Simulation summary

Within PBEsol, orthorhombic ordered Hf0.75Zr0.25 (space group #25) is found to have a volume of 21.8 Å³ per atom.
rhombohedral NiPt2CoFe4 (space group #160) was studied in LDA, where its volume equals 12.0 Å³ per atom.
tetragonal Cs2FI (space group #127) was studied in LDA, where its volume equals 36.4 Å³ per atom.
Within AM05, cubic KRb2AsF6 (space group #225) (same cell size and shape as Rb2KInF6) is found to have a hole mass (harmonic mean over directions) of 2.059 m_e.
Within PBEsol, orthorhombic MoNbO5 (space group #38) (+1.2% (001) biaxial strain) is found to have a lattice constant a of 3.840 Å, a lattice constant b of 3.877 Å, a lattice constant c of 12.74 Å, a density of 4.708 g/cm³, a mean distance to the nearest neighbour of 1.912 Å and a shortest distance from Nb to its first shell of neighbours of 1.830 Å.
Within r2SCAN, B2 RuSi (remark: without LO-TO splitting) is found to have a top optical phonon of 232 cm⁻¹.
bcc Ni was studied in LDA (remark: doubtful: the cell is unstable against strain in DFT), where its elastic constant C11 equals 205.9 GPa, its elastic constant C12 equals 252.7 GPa and its elastic constant C44 equals 176.8 GPa.
orthorhombic Ta3HfO8 (space group #71) was studied in BLYP, where its density of states within about 0.4 eV of the Fermi level equals 0.430 states/eV per atom.
LiInBr2I2 (space group P2/m) was studied in MACE-MPA-0+D3(BJ) (machine-learned potential) (remark: without LO-TO splitting), where its top optical phonon equals 252 cm⁻¹.
Within PBE, orthorhombic Mo2WTaGe4Si4 (space group #44) (pressure: 20 GPa) is found to have a longest distance from Ge to its first shell of neighbours of 2.680 Å and a change in volume of -8.702 %.
Within PBE+D3(BJ), trigonal Se (space group #154) is found to have a shear modulus (Hill average) of 19.53 GPa, a Young's modulus (Hill average) of 47.55 GPa and a Poisson's ratio (Hill average) of 0.217. Measurements on Se (P3221) find a shear modulus of 6.6 GPa (trigonal gray, polycrystal), a Young's modulus of 24 GPa and a Poisson's ratio of 0.27.
Within LDA, monoclinic In2ScYN4 (space group #8) (-2% (100) biaxial strain) is found to have an energy relative to the unstrained cell of 13.08 meV/atom and a mean in-plane stress, positive in tension of -8.712 GPa.
Within PBE, monoclinic Ti3N2O3 (space group #8) (-1% (010) biaxial strain) is found to have a volume of 11.5 Å³ per atom.
MgZnGe4O10 (space group Amm2) was studied in rigid-ion Morse (force field), where its volume equals 10.7 Å³ per atom.
Within r2SCAN, cubic SnK2Br6 (-1.6% (001) biaxial strain) is found to have a volume of 32.9 Å³ per atom.
Within HSE06, Janus SnSSe (space group P3m1) (+0.5% biaxial strain in the (0001) plane) is found to have a calculated band gap of 1.33 eV. Experiment gives SnSSe (alloy, P-3m1) a band gap of 1.59 eV (nanostructure, diffuse reflectance).
rhombohedral HfFe2BaO6 (space group #146) was studied in MACE-MPA-0 (machine-learned potential), where its shear modulus (Hill average) equals 48.71 GPa, its Young's modulus (Hill average) equals 130.1 GPa, its elastic constant C11 equals 248.9 GPa, its elastic constant C12 equals 111.4 GPa, its elastic constant C13 equals 79.45 GPa and its elastic constant C33 equals 175.8 GPa.
cubic SnVRh2 (space group #225) was studied in WC, where its net moment equals 0.59 μB per atom.
Within PET-OMat-S (machine-learned potential), FePtNi6 (space group P4/mmm) is found to have a shear modulus (Hill average) of 89.24 GPa, a Young's modulus (Hill average) of 232.0 GPa, an elastic constant C11 of 264.8 GPa, an elastic constant C12 of 157.9 GPa, an elastic constant C13 of 155.5 GPa and an elastic constant C33 of 270.2 GPa.
Within PBEsol, orthorhombic TaNb2HfSi4 (space group #25) is found to have a density of states within about 0.2 eV of the Fermi level of 0.457 states/eV per atom.
Within PBEsol, hexagonal Ce (space group #194) (remark: doubtful) is found to have a volume of 23.4 Å³ per atom. In the lab, Ce (Fm-3m) shows a volume of 34.37 Å³/atom (diffraction).
cubic TiSiO4 (space group #216) (same cell size and shape as SnSiO4) was studied in r2SCAN, where its calculated smallest direct gap equals 4.249 eV.
Within RPBE, trigonal Al3Ga3P5As (space group #156) (+0.5% (0001) biaxial strain) is found to have a hole mass (harmonic mean over directions) of 0.318 m_e, an energy relative to the unstrained cell of 0.545 meV/atom and a mean in-plane stress, positive in tension of 0.846 GPa.
rhombohedral Ti2NiCuO6 (space group #146) was studied in PET-OMat-S (machine-learned potential), where its lowest optical phonon at the zone centre (negative if imaginary) equals -149.4 cm⁻¹.
Within LDA, orthorhombic In4BP4As (space group #44) is found to have a bulk modulus of 77 GPa.
Within PBEsol, BaTiS3 (space group Amm2) is found to have a volume of 21.8 Å³ per atom. Experiment gives BaTiS3 (P63/mmc) a volume of 22.92 Å³/atom (diffraction).
Within PBEsol, hexagonal Zr5HfN6 (space group #187) ((10-10) in-plane biaxial strain of +3.6%, no out-of-plane cell relaxation) is found to have a density of states within about 0.4 eV of the Fermi level of 0.311 states/eV per atom, an energy relative to the unstrained cell of 56.32 meV/atom and a mean in-plane stress, positive in tension of 19.85 GPa.
Within PBE, monoclinic Ta2ScLuSe8 (space group #8) (-1.5% (010) biaxial strain) is found to have a lattice constant a of 19.01 Å, a lattice constant b of 5.069 Å, a lattice constant c of 6.750 Å, a density of 6.205 g/cm³, a mean distance to the nearest neighbour of 2.523 Å and a shortest distance from Se to its first shell of neighbours of 2.346 Å.
monoclinic Sc6Se2Te7 (space group #12) was studied in r2SCAN+D3(BJ), where its mean distance from the Sc site to its 6 nearest neighbours equals 2.899 Å.
Within SevenNet-0 (machine-learned potential), PtCuAl2 (space group P4/mmm) is found to have an elastic constant C11 of 196.1 GPa, an elastic constant C12 of 118.6 GPa, an elastic constant C13 of 126.5 GPa, an elastic constant C33 of 136.0 GPa and an elastic constant C44 of 27.27 GPa.
Within r2SCAN+D4, rhombohedral ordered AlP0.25As0.5Sb0.25 (space group #160) is found to have a mean electron mass of 0.33 electron masses.
Within HSE06@PBE, a sheet of Ge2SSe is found to have an electron affinity of 3.07 eV.